Calculated properties

Ru2Ir (space group P63/mmc)
functional: OFR2
average DOS within approximately ±0.2 eV of the Fermi level: 0.813 states/eV per atom

RbKHgP (rubidium potassium mercury phosphide) (space group #186)
functional: HSE06
average DOS within approximately ±0.2 eV of the Fermi level: 0.531 states/eV per atom

Cd2HfO4 (space group C2/m)
functional: DD-RSH-CAM
calculated direct gap E_g,dir: 4.334 eV

Ca₂AlTaO₆ (calcium aluminum tantalum oxide) (space group #225)
functional: r2SCAN+D3(BJ)
electron effective mass m*: 0.78 m_0

Cu2ZnGeS2Se2 (space group Fmm2)
functional: LDA
atomic volume: 19.2 Å^3/atom

Pd-Tl compound Pd₅Tl (space group #65)
functional: PET-OMat-S (machine-learned potential)
Hill-averaged shear modulus G_H: 35.61 GPa
modulus of elasticity (Hill average): 98.50 GPa
ν_H: 0.383
longitudinal acoustic velocity (polycrystalline average): 3.887 km/s
transverse wave speed c_T in a polycrystalline solid: 1.693 km/s
θ_D from the mean sound velocity: 224.1 K

Na₃CdH₅ (sodium cadmium hydride) (space group #140)
functional: r2SCAN
calculated direct gap E_g,dir: 4.064 eV

RaSe₂ (radium selenide) (space group #15), fixed RaS₂ cell
functional: PBEsol
remark: doubtful
average ε_∞: 12.99
n_∞ (orientational average): 3.604

FeAsS (space group P21/c), at 1.5 GPa
functional: r2SCAN
bulk modulus B: 161 GPa
experiment: FeAsS (P21/c): bulk modulus = 123 GPa (powder, synchrotron X-ray diffraction in a diamond anvil cell to 28.2 GPa)

Sc₂Ru₄BCSi₂ (space group #38)
functional: PET-OMat-S (machine-learned potential)
Hill-averaged shear modulus G_H: 61.92 GPa
modulus of elasticity (Hill average): 167.8 GPa
ν_H: 0.355
longitudinal acoustic velocity (polycrystalline average): 6.249 km/s
transverse wave speed c_T in a polycrystalline solid: 2.966 km/s
θ_D from the mean sound velocity: 417.0 K

SrCuAgSiSSe₃ (space group #1)
functional: r2SCAN
calculated band gap E_g: 1.07 eV

Hg₂Zn₂S₃Te (space group #156)
functional: MACE-MPA-0 (machine-learned potential)
atomic volume: 25.5 Å^3/atom

KAg₃SnSe₄ (potassium silver tin selenide) (space group #215)
functional: PBEsol+SOC
ΔH_f: -0.25 eV/atom

Cd₃ZnSTe₃ (space group #156)
functional: r2SCAN+SOC
ΔH_f: -0.58 eV/atom

Mg₇S₂Se₂Te₃ (space group #12)
functional: PBEsol
ΔH_f: -1.10 eV/atom

body-centered tetragonal indium
functional: r2SCAN+SOC
average DOS within approximately ±0.2 eV of the Fermi level: 0.404 states/eV per atom
Fermi-surface average of v_F: 16.36 10⁵ m/s
unscreened plasma energy averaged over polarisation directions: 10.54 eV
intraband plasma energy for polarisation parallel to the basal plane: 10.49 eV
free-carrier plasma energy in the c direction: 10.65 eV
ρ × λ (directional average): 7.513 10⁻¹⁶ Ω m²
experiment: plasma energy = 10.9 eV (unrestricted Drude plus two-Lorentz fit)

BaFeSO (space group #11)
functional: PET-OMat-S (machine-learned potential)
bulk modulus B: 47 GPa

Ba-Ga-Al compound Ba₂GaAl (space group #160)
functional: r2SCAN+D3(BJ)
lowest zone-center optical phonon frequency (negative if imaginary): 54.23 1/cm

Mg₃GeS₄ (space group #121)
functional: TM
ΔH_f: -1.04 eV/atom

Mn-Zn-Al compound Mn₄ZnAl (space group #65)
functional: r2SCAN+rVV10
remark: doubtful: the reference from which the result counts may be unsound
ΔH_f: 0.12 eV/atom

NaLi₂TaSSe₃ (space group #8)
functional: sX-LDA
remark: doubtful: it includes the strain energy of another functional's geometry
Li₃TaSSe₃–Na₃TaSSe₃ mixing energy (R3m endmembers as reference): -3.505 meV per atom

CaIrGe3 (space group I4mm)
functional: LDA
average DOS within approximately ±0.2 eV of the Fermi level: 0.335 states/eV per atom

InGa₂AlSb₄ (indium gallium aluminum antimonide) (space group #38)
functional: r2SCAN
electron effective mass m*: 0.04 m_0

AlB₃N₄ (space group #8), uniaxial strain ∥ [100]: +0.8%
functional: r2SCAN+rVV10
atomic volume: 8.5 Å^3/atom